Calculated properties

Within r2SCAN+SOC, orthorhombic lanthanum yttrium indium sulfide (LaYIn2S6) (Pmn21, no. 31) is found to have a volume of 22.9 Å³/atom.
Within PET-OMat-S (machine-learned potential), tetragonal sodium indium gallium selenide (Na2InGaSe4) (I-4, no. 82) (at 1.5 GPa) is found to have a volume of 27.8 Å³/atom.
Mg6SiAl (P4/mmm) was studied in mBEEF, where its volume equals 19.5 Å³/atom.
Mg2PbSiBi4 (I-4) was studied in HISS, where its volume equals 35.4 Å³/atom.
Within SevenNet-l3i5+D3(BJ) (machine-learned potential), trigonal Bi4As2Se3 (P-3m1, no. 164) is found to have a volume of 27.2 Å³/atom.
Experimentally, unstrained Ga2O3 (C2/m) has a volume of 10.44 Å³/atom (273 K, diffraction). Within r2SCAN, beta-gallium oxide (C2/m, no. 12) (+3% biaxial strain in the (010) plane) is found to have a volume of 11.1 Å³/atom.
Within PBEsol, cubic magnesium zinc silicide (Mg3ZnSi2) (Pn-3m, no. 224) is found to have a volume of 19.9 Å³/atom.
vacancy-ordered double perovskite cesium hafnium bromide was studied in PET-OMat-S (machine-learned potential), where its volume equals 39.4 Å³/atom.
In the lab, unstrained Ti (P63/mmc) shows a volume of 17.66 Å³/atom (diffraction). Within GFN1-xTB (tight binding), omega-phase titanium (+0.75% uniaxial strain along [0001]) is found to have a volume of 18.3 Å³/atom.
monoclinic Li2LaBiSeS3 (Pm, no. 6) was studied in r2SCAN, where its volume equals 23.4 Å³/atom.
cubic SrHe2TiF6 (Fm-3m, no. 225) was studied in PBEsol, where its volume equals 15.7 Å³/atom.
Within PBEsol, orthorhombic calcium lead telluride (CaPb2Te3) (Immm, no. 71) (remark: doubtful: it relaxed to a cell whose proportions differ from the given one's by over 8%) is found to have a volume of 32.9 Å³/atom.
tetragonal SrCo2In2 intermetallic (I4/mmm, no. 139) was studied in r2SCAN, where its volume equals 21.3 Å³/atom.
Within PBEsol, tetragonal MnIr3 intermetallic (P4/mmm, no. 123) (+0.75% biaxial strain in the (110) plane) (remark: not the ground state) is found to have a volume of 13.6 Å³/atom.
cubic HfTa3CN3 (Pm-3m, no. 221) was studied in PBEsol, where its volume equals 10.8 Å³/atom.
tetragonal gallium aluminum arsenide (Ga3AlAs4) (P-4m2, no. 115) was studied in PET-OMat-S (machine-learned potential), where its volume equals 23.7 Å³/atom.